First-principles data

- Cl6CuLiSn2 (space group R3): r2SCAN+rVV10 shifted to the HSE06 gap n_∞ 2.00, optical permittivity ε_opt 4.00, RI at 589 nm 2.07, Δn(λ → ∞) 0.072, optical birefringence at 589 nm 0.084, V-number 21
- BaNiUS3 (space group Cmcm): r2SCAN meta-GGA average volume per atom 23 Å3/atom
- Ba2S3SeZr (space group Immm): r2SCAN+rVV10 shifted to the HSE06 gap calculated absorption onset energy minus bandgap 0.21 eV, direct optical absorption onset E_onset at 10 μm⁻¹ 2.60 eV, direct absorption coefficient at 589 nm 1.2 per μm, ideal solar cell efficiency η (thickness L = 0.5 μm, direct absorption) 24.3 %
- Ni6Pt5 (space group P1): HSE06 hybrid DFT calculated E_gap 0.0 eV
- BaGaO5W (space group C2/c): r2SCAN+U average volume per atom 14 Å3/atom
- LaBO3 (space group Cmcm): r2SCAN shifted to the HSE06 gap refractive index at 589 nm for light polarized along a 1.83, refractive index along the b axis at 589 nm 1.83, refractive index n_c at 589 nm 1.84; vs experiment: LaBO3 (Pnma): refractive index = 1.8 (powder, at 589 nm, least principal value, grain immersion in white light), refractive index = 1.882 (at 589 nm, greatest principal value)
- CoFe4 (space group I4/mmm): r2SCAN meta-GGA C11 276 GPa, C12 157 GPa, C13 144 GPa, C33 261 GPa, C44 126 GPa, C66 123 GPa
- AsS3Si (space group C2/m): HSE06 hybrid DFT calculated direct gap E_g^dir 2.44 eV, calculated fundamental gap including spin–orbit effects 2.36 eV
- Cs2O12PuTa3 (space group R-3m): r2SCAN meta-GGA effective hole mass parallel to the ab plane 1.9 m0, effective hole mass along the crystallographic c axis 34 m0
- K2Mo3Ni2O12 (space group P21/c): r2SCAN+U electron effective mass m_e* along the a direction 2.6 m0
- Cu3F2O6Se2 (space group C2/m): r2SCAN+U+rVV10 shortest Se–O bond length 1.67 Å, shortest Cu–F bond length 1.86 Å, shortest Cu–O bond length 1.95 Å
- FeTa2W (space group Fm-3m): r2SCAN meta-GGA Fermi-level density of states g(E_F) in the presence of SOC 0.61 per eV per atom, E_coh with spin-orbit coupling 6.82 eV per atom
- Ag2CdIn2 (space group C2/m): r2SCAN meta-GGA DOS at the Fermi level 0.23 per eV per atom
- Cs3GeS3 (space group C2/m): r2SCAN+rVV10 ΔE_f -1.3 eV per atom
- K2CoPt2O6 (space group C2/m): r2SCAN+U shifted to the HSE06 gap refractive index at 589 nm normal to the ab plane 2.00, refractive index at 589 nm for light polarized along a 2.36, refractive index along the b axis at 589 nm 2.37
- Ni3PdSi4 (space group P21/m): r2SCAN meta-GGA electric field gradient V_zz at Pd 3.94 ×10²¹ V/m², (V_xx − V_yy)/V_zz at the Pd site 0.30, Pd quadrupolar coupling magnitude 63.0 MHz, Pd NQR frequency ν_NQR (highest line) 18.6 MHz
- BiF6LiMg (space group P-31c): r2SCAN shifted to the HSE06 gap direct optical absorption onset E_onset at 1 μm⁻¹ 6.75 eV, calculated absorption onset energy minus bandgap 0.11 eV, direct optical absorption onset E_onset at 10 μm⁻¹ 6.86 eV, direct absorption coefficient at 589 nm 0.00 per μm, ideal solar cell efficiency η (thickness L = 0.5 μm, direct absorption) 0.0 %
- GaRh3Zn2 (space group P-3m1): r2SCAN meta-GGA Rh 4d partial density of states at the Fermi level per eV per Rh atom 0.48, Zn 3d partial density of states at the Fermi level per eV per Zn atom 0.018, Ga 4s partial density of states at the Fermi level per eV per Ga atom 0.033, Ga 4p partial density of states at the Fermi level per eV per Ga atom 0.16
- B3LuO9Sr3 (space group R-3): r2SCAN shifted to the HSE06 gap direct optical absorption onset E_onset at 1 μm⁻¹ 7.24 eV, calculated absorption onset energy minus bandgap 0.67 eV, direct optical absorption onset E_onset at 10 μm⁻¹ 7.68 eV, direct absorption coefficient at 589 nm 0.00 per μm, ideal solar cell efficiency η (thickness L = 0.5 μm, direct absorption) 0.0 %
- AgCl8Co2Rb3 (space group P-3m1): r2SCAN+U+rVV10 ΔE_f -1.5 eV per atom
- Ba3Sn4Bi (space group I4/mcm): r2SCAN meta-GGA calculated fundamental gap including spin–orbit effects 0.00 eV
- MgVP2O7 (space group P-1): r2SCAN+U shifted to the HSE06 gap direct optical absorption onset E_onset at 1 μm⁻¹ 4.40 eV, calculated absorption onset energy minus bandgap 0.87 eV, direct optical absorption onset E_onset at 10 μm⁻¹ 8.02 eV, direct absorption coefficient at 589 nm 0.00 per μm, ideal solar cell efficiency η (thickness L = 0.5 μm, direct absorption) 0.0 %
- TaPd6Cu (space group P4/mmm): r2SCAN meta-GGA small-sphere absorption in water over the 400–700 nm range 9.4 μm²/μm³, small-sphere absorption in water over the 700–1350 nm range 3.5 μm²/μm³
- B4Ni3O10Zn (space group P1): r2SCAN+U shifted to the HSE06 gap RI at 589 nm (vibration direction 32° from a) 1.75, index of refraction at 41° to the b-axis for a wavelength of 589 nm 1.81, refractive index at 48° from [001] at a wavelength of 589 nm 1.84
- Ag6Ca2Ga3 (space group P-62m): r2SCAN meta-GGA hyperbolic spectral bandwidth Δ(ħω) 0.00 eV, average interband ε₂ between 800 and 2500 nm 39
- BaPdGaGe2 (space group I-4m2): r2SCAN meta-GGA plasma frequency 3.70 eV, v_F,rms 6.14 ×10⁵ m/s, bulk resistivity × electron mean free path 22.9 ×10⁻¹⁶ Ω m², lowest Drude plasma frequency 2.85 eV, largest principal plasma frequency 4.06 eV, ρλ product along the best axis 19.9 ×10⁻¹⁶ Ω m²
- TaNbRuPt (space group Pmmm): r2SCAN meta-GGA ΔE_f -0.5 eV per atom
- BiO4Pu (space group I41/amd): r2SCAN+U L* 49, CIELAB a* -5, CIE b* -4, C* value in CIELAB color space 6
- AlLa3MnS7 (space group P63): r2SCAN meta-GGA electron DOS effective mass 9.2 m0, effective conduction band density of states (300 K) 7e+20 cm^-3, gap to the next-higher conduction band in the same spin channel 0.00 eV, effective mass of holes 5.2 m0, effective hole mass for density of states calculations 7.4 m0, effective density of states at the valence band edge at room temperature 5e+20 cm^-3
- Cl6Cs2IrTl (space group Fm-3m): r2SCAN+rVV10 Cl NQR frequency ν_NQR (highest line) 19.5 MHz
- Au3Bi2Sn (space group Cmcm): r2SCAN+rVV10 L* 85, CIELAB a* 0.00, CIE b* 3, C* value in CIELAB color space 3
- AuI3Tl (space group C2/m): r2SCAN+rVV10 c-axis electron effective mass 0.17 m0, electron effective mass along b 0.40 m0, m_e* (⊥ bc) 25 m0